Simulation summary

BEEF-vdW against the same mixture relaxed again run on MgAl2GeO6 [R3], compare: mixture finished: BEEF-vdW energy relative to the mixture of competing phases = 55 meV atom⁻¹
DFT-r2SCAN run on RbCaAgSnO4 [P21/m] finished: calculated bandgap = 1.69 eV
r²SCAN+D4 run on 1T-NbS2 finished: ΔH_f = -1.19 eV/atom; vs lab value: NbS2 (phase not stated): formation enthalpy = -356 kJ/mol (298.15 K)
DFT-HSE06 run on Sr5AgAs3 (strontium silver arsenide) [P63/mcm, no. 193] finished: net spin moment = 0.00 Bohr magnetons per atom
r²SCAN+rVV10 run on CsIr2B2 (cesium iridium boride) [Fddd, no. 70], (110) surface plane finished: specific surface energy = 0.69 J m⁻²
r²SCAN+rVV10 run on LiBiO2(OH)2 [C2/m, no. 12] finished: density = 5.69 g/cm^3, decomposition energy (negative if stable) = 24 meV atom⁻¹, cohesive energy = 3.79 eV/atom
DFT-r2SCAN run on UNi2P2 (uranium nickel phosphide) [I4/mmm, no. 139] finished: ΔH_f = -0.90 eV/atom
DFT-r2SCAN run on CaAl2O4 (calcium aluminum oxide) [Cmcm, no. 63] finished: density = 3.96 g/cm^3, decomposition energy (negative if stable) = 92 meV atom⁻¹, cohesive energy = 6.18 eV/atom; vs lab value: CaAl2O4 (orthorhombic): density = 2.98 g/cm³ (single crystal)
DFT-r2SCAN run on Ti2TaW2C5 (titanium tantalum tungsten carbide) [R-3m, no. 166] finished: density = 11.30 g/cm^3, decomposition energy (negative if stable) = 99 meV atom⁻¹, cohesive energy = 7.68 eV/atom, total DOS at the Fermi energy = 0.37 per eV per atom
DFT-HSE06 run on CuScS2 (copper scandium sulfide) [P3m1, no. 156] finished: calculated direct gap E_g^dir = 2.67 eV; vs lab value: smallest direct gap = 2.3 eV (optical absorption)
DFT-r2SCAN run on Co2WAl intermetallic [Fm-3m, no. 225] finished: transport spin polarization (negative if minority spins dominate) = 81 %, ω_p,min over all directions = 3.97 eV, ω_p (maximum over directions) = 3.97 eV, resistivity × mean free path (ρλ) = 14.5 10⁻¹⁶ Ω m², resistivity–mean free path product along the most favorable axis = 14.5 10⁻¹⁶ Ω m², worst-axis ρλ product = 14.5 10⁻¹⁶ Ω m²
DFT-PBEsol run on Zr3PS4 [R-3m] finished: V/N = 21.2 Å3/atom
DFT-r2SCAN run on MgFe6Sn6 intermetallic [Immm, no. 71] finished: ΔH_f = 0.07 eV/atom
DFT-HSE06 run on Sr3Cl2F4 [P4/nmm, no. 129] finished: calculated direct gap E_g^dir = 7.47 eV
DFT-r2SCAN run on (NH4)4KMgZn6In2F21 [C2] finished: net spin moment = 0.00 Bohr magnetons per atom
DFT-r2SCAN run on HgF2 (mercury fluoride) [Fm-3m, no. 225] finished: ΔH_f = -1.61 eV/atom; vs lab value: formation enthalpy = -400 kJ/mol (298 K)
r²SCAN+rVV10 run on β-domeykite (Cu3As) [P63cm, no. 185] finished: ΔH_f = 0.06 eV/atom; vs lab value: Cu3As (phase not stated): formation enthalpy = -11.715 kJ/mol, or -0.030354 eV/atom (298.15 K)
DFT-r2SCAN run on La3Si2 [R-3], (10-10) surface finished: specific surface energy = 0.84 J m⁻²
DFT-r2SCAN run on YIrO4 (yttrium iridium oxide) [P21/c, no. 14] finished: equilibrium crystal shape (ECS) elongation = 1.08, degree of flatness of the equilibrium particle shape = 1.1, relative area of the most exposed facet family in the Wulff construction = 22 %, area-weighted mean surface energy from the Wulff construction = 1.27 J m⁻², ΔE_f (5 nm particle) = -1.982 eV/atom, particle sphericity from the Wulff construction = 0.93
DFT-r2SCAN run on Ca10Ti9H4O26 [Pm, no. 6] finished: shear modulus = 70 GPa, E = 179 GPa
a calculation of effective masses (r²SCAN on HSE06's structure, without spin-orbit coupling) run on BaLaScO4 (barium lanthanum scandium oxide) [Pnma, no. 62] finished: magnitude of the exchange splitting of the conduction band edge = 0.00 eV, energy separation to the next conduction band at the CBM = 0.46 eV, closest approach in energy of the top valence band to the next lower band around the VBM = 0.00 eV, m_h* along the lightest direction = 1.55 m_0, largest principal effective mass of holes = 6.57 m_0, abs(E_v↑ − E_v↓) = 0.00 eV
DFT-r2SCAN run on TiFeCo intermetallic [Imma, no. 74] finished: average vacancy-set energy = 2.05 eV
DFT-r2SCAN run on Ba2Ru2Cu4P5 (barium ruthenium copper phosphide) [I4/mmm, no. 139] finished: ΔH_f = -0.70 eV/atom
DFT-r2SCAN run on Pt3Cu2Au3B [P-62m] finished: ΔH_f = -0.10 eV/atom
HSE06, with the vacuum from r²SCAN+rVV10 run on ZnNiF6 (zinc nickel fluoride) [R-3, no. 148], (01-12) surface plane finished: EA (HSE06, most stable surface) = 7.91 eV
DFT-r2SCAN run on Pt5Au4 intermetallic [I4/mmm, no. 139] finished: shear modulus = 44 GPa, E = 124 GPa
DFT-r2SCAN run on Li6AgPb8Cl24 (lithium silver lead chloride) [C2, no. 5], (100) surface plane finished: IP = 6.72 eV
DFT-r2SCAN run on ZrIrSb [F-43m], (100) surface finished: specific surface energy = 1.97 J m⁻²
HSE06 (on a learned potential's structures, which DFT didn't relax again where its forces were small, with any size correction from that potential's own relaxations, and in HSE06's lattice) run on kotoite-type Mg3(BO3)2, ion: Li, by: interstitial, directions: 1 finished: HSE06 diffusion barrier for interstitial lithium along the most favourable path = 1.22 eV
DFT-r2SCAN run on SrZr2CN2 [P-3m1, no. 164], (0001) surface plane finished: work function φ = 2.46 eV
DFT-PBEsol run on BaThCuZnSi2 [P3m1, no. 156] finished: net spin moment = 0.00 Bohr magnetons per atom
r²SCAN+rVV10 run on PtHgCd2 intermetallic [Fm-3m, no. 225], (311) surface plane (remark: perhaps lowered by a distortion) finished: specific surface energy = 0.72 J m⁻²